With SG4, we obtain for trigonal Ca3Ga3Ge2SbO14 (space group P321, no. 150) a cell volume per atom of 12.7 Å^3/atom.

With MS0, we obtain for hexagonal Ni3Sn (space group P63/mmc, no. 194) (+1.6% (10-10) biaxial strain) a cell volume per atom of 12.5 Å^3/atom. As measured, unstrained Ni3Sn (P63/mmc) has a volume of 12.89 Å³/atom (diffraction).

Calculations on hexagonal Cd6SeS5 (space group P-62m, no. 189) with PET-OMat-S+D3(BJ) (machine-learned potential) yield a cell volume per atom of 20.8 Å^3/atom.

With MACE-MPA-0 (machine-learned potential), we obtain for tetragonal Nb4N5 (space group I4/m, no. 87) (-0.75% uniaxial deformation along [100]) a cell volume per atom of 11.4 Å^3/atom. When unstrained Nb4N5 (I4/m) is measured, the volume is 11.28 Å³/atom (diffraction).

Calculations on trigonal KGeO6I (space group P312, no. 149) with SevenNet-0 (machine-learned potential) yield a cell volume per atom of 15.4 Å^3/atom.

With LAK, we obtain for TiCoAl2 (space group P4/mmm) a cell volume per atom of 13.9 Å^3/atom.

With PBEsol, we obtain for orthorhombic ordered Si0.5Sn0.5 (space group I212121, no. 24) a cell volume per atom of 26.6 Å^3/atom.

With PET-OMAD-S+D3(BJ) (machine-learned potential), we obtain for tetragonal CHN (space group I4mm) (at 1.5 GPa) a cell volume per atom of 10.7 Å^3/atom.

With LDA, we obtain for BiSO (space group I4/mmm) a cell volume per atom of 18.3 Å^3/atom.

Calculations on Ti5Ga (space group Cmmm) (+1% uniaxial strain along [001]) with r2SCAN yield a cell volume per atom of 16.6 Å^3/atom.

Calculations on cubic Ti3Cu (space group Pm-3n, no. 223) with LDA yield a cell volume per atom of 14.4 Å^3/atom. Experimentally, Ti3Cu (P4/mmm) has a volume of 15.53 Å³/atom (diffraction).

Calculations on alpha-Zn2V2O7 with PBEsol yield a cell volume per atom of 13.2 Å^3/atom. As measured, Zn2V2O7 (C2/m) has a volume of 12.71 Å³/atom (diffraction).

With HSE06, we obtain for trigonal ScLiSe2 (space group P-3m1, no. 164) a cell volume per atom of 20.5 Å^3/atom.

With TPSS, we obtain for trigonal ordered Mg2Sn0.5Si0.5O4 (space group P3m1, no. 156) a cell volume per atom of 11.5 Å^3/atom.

Calculations on rhombohedral ordered Ga0.75Al0.25P (space group R3m, no. 160) (-1.6% uniaxial deformation along [0001]) with PBEsol yield a cell volume per atom of 20.0 Å^3/atom.

Calculations on orthorhombic RuTiCN (space group Amm2, no. 38) with HISS yield a cell volume per atom of 9.7 Å^3/atom.